DFT results

According to LDA, In₂Sb₂Se₃Te₃ in P1 has a density of states within about 0.4 eV of the Fermi level of 0.300 states/eV per atom. At the SevenNet-0 (machine-learned potential) level, the (100) facet of Sc₂SbSe in Pnma (10.2 Å thick layer) shows a surface energy of 0.99 J/m². At the PBEsol level, a (110) slab of MgScRhPd (around 11 angstroms thick, outermost magnesium swapped out for lithium) shows a mean distance to the nearest neighbour of 2.659 Å, a height between the outermost atoms of 9.302 Å and a distance from a replaced site to the nearest atom of the rest of the film of 2.751 Å. According to LDA+U, CrAsSe in Pca2₁ has a calculated widest gap near the Fermi level of 0.478 eV and a calculated gap between filled and empty levels of 0.478 eV. According to mTASK, Zr substituting for Ti (4-fold site) in Ti8C5 in R-3m (12.5% Zr) has a density of states within about 0.4 eV of the Fermi level of 0.416 states/eV per atom. At the LDA+U level, Rb₂VF₂Cl₄ in C2/m (remark: doubtful) shows a mean electron mass of 7.37 electron masses. At the optB88-vdW level, the (10-10) facet of V₂W₇ in P-3m1 (15.2 Å thick layer) shows a density of states within about 0.2 eV of the Fermi level of 0.585 states/eV per atom. According to HISS+SOC, Te substituting for Se (Te(Se)) (site 2 of 2) in Ag₂CdSnSSe₃ in Cm (site fraction 1/12) (remark: doubtful) has a calculated widest gap near the Fermi level of 1.023 eV. According to r2SCAN, the (11-20) surface of La3Te2S in P-3m1 (8.6 Å film) has a mean distance to the nearest neighbour of 3.015 Å, a distance between the film's outermost nuclei of 7.050 Å and a shortest distance between two atoms of 2.819 Å. At the PBEsol level, Ag₂Ga₂STe₃ in C2 shows a bulk modulus of 53 GPa. At the r2SCAN level, Sb substituting for Te (Sb(Te)) (next to 4 Hg) in Hg₃ZnSeTe₃ in R3m (site fraction 1/12) (remark: doubtful: the moment doesn't fit the electron count, so bands are partly filled on this k-mesh) shows a calculated gap between filled and empty levels of 0.000 eV. At the HSEsol level, Ta substituting for Ca (Ta(Ca)) in Ba₂CaRuO₆ in Fm-3m (site fraction 1/4) (remark: not the ground state) shows a density of states within about 0.4 eV of the Fermi level of 0.143 states/eV per atom, a spin polarisation near the Fermi level of 99.74 %, a net spin moment of the cell of 11 μB and a largest spin moment on one atom of 1.565 μB. At the optPBE-vdW level, the (110) facet of TaNb₂Al in P4/mmm (11.9 Å thick layer) (remark: doubtful: it includes the strain energy of another functional's geometry) shows a surface energy of 2.19 J/m². According to BEEF-vdW, Ga substituting for As (Ga(As)) in Y₄SbAsSe₂ in P2/m (site fraction 1/4) (remark: doubtful: it includes the strain energy of another functional's geometry) has a substitution energy of 1.84 eV. At the SevenNet-l3i5 (machine-learned potential) level, Sr2Bi2NiTe2O12 in R-3 shows a bulk modulus of 94 GPa. According to GAM, a neutral interstitial O atom (Oᵢ) in HfTi₃C₂N₂ in R-3m (32 atoms/cell) has a density of states within about 0.4 eV of the Fermi level of 0.329 states/eV per atom. According to PBEsol, the (11-20) facet of InBP₂ in P3m1 (9.0 Å thick layer) has an ionization potential of 4.82 eV. At the r2SCAN-L level, RhCu₂Al₃ in P4/mmm shows a density of states within about 0.4 eV of the Fermi level of 0.329 states/eV per atom. At the r2SCAN level, the (100) facet of NbVC in Pnma (15.7 Å thick layer) shows a calculated band gap of 0.00 eV. According to PBEsol, a neutral missing C atom (v(C)) in Ge₇C in R3m (32-atom supercell at -1.6% equibiaxial strain parallel to (111), Ge-rich growth conditions) has a defect formation energy of 1.72 eV. According to HSE06, the (100) facet of SrScAgTe₃ in P2₁/m (16.2 Å thick layer) has a surface energy of 0.54 J/m². At the PBEsol level, a (10-11) film of Y2C (about 9 Å thick) shows a work function of 2.75 eV. At the vdW-DF2 level, a neutral S-on-Mg antisite in BaMg2S3 in Immm (30-atom cell, from the pure elements) shows a defect formation energy of 4.43 eV. At the HSE06 level, a neutral Cu-on-Pt antisite in Pt2NiAgCu8 in P2/m (24-atom cell) shows a density of states within about 0.4 eV of the Fermi level of 0.258 states/eV per atom. According to r2SCAN+D3(BJ), a 2D sheet of HfZrSSe₃ in Cm (1-layer) has an energy of formation of -1.56 eV per atom. According to r2SCAN, a neutral interstitial N atom (Nᵢ) in Sc₂ZrIr₉ in P4/mmm (24 atoms per supercell, pure elements as reference) has a defect formation energy of 0.94 eV. At the r2SCAN level, AgTeCl₅F in I4mm shows a density of states within about 0.4 eV of the Fermi level of 0.156 states/eV per atom. According to r2SCAN, the (11-20) facet of ordered In₀.₅Ga₀.₅P in P3m1 (8.0 Å thick layer) has a surface energy of 0.64 J/m². At the HSE06 level, S substituting for O in Sr4Bi2O in P21/m (1 in 4) shows a calculated widest gap near the Fermi level of 0.374 eV and a calculated gap between filled and empty levels of 0.374 eV. According to rVV10, AuSb2S2 in P21/m (remark: without LO-TO splitting) has a top optical phonon of 264 cm⁻¹. Experimentally, Mn3Ge (P63/mmc) has an ordered moment of 2.2 μB (for Mn, give or take 0.1, at 10 K, by polarised neutron diffraction, on a single crystal). At the vdW-DF-C09 level, Mn₃Ge in R-3m shows a density of states within about 0.4 eV of the Fermi level of 1.243 states/eV per atom, a spin polarisation near the Fermi level of -14.72 % and a largest spin moment on one atom of 2.375 μB. At the GAM level, a neutral missing Ge atom (v(Ge)) (site 5 of 5) in ordered Si₀.₅Ge₀.₃₁₂₅Sn₀.₁₈₇₅ in P3m1 (64 atoms per supercell, pure elements as reference) (remark: doubtful: it includes the strain energy of another functional's geometry) shows a defect formation energy of 1.80 eV.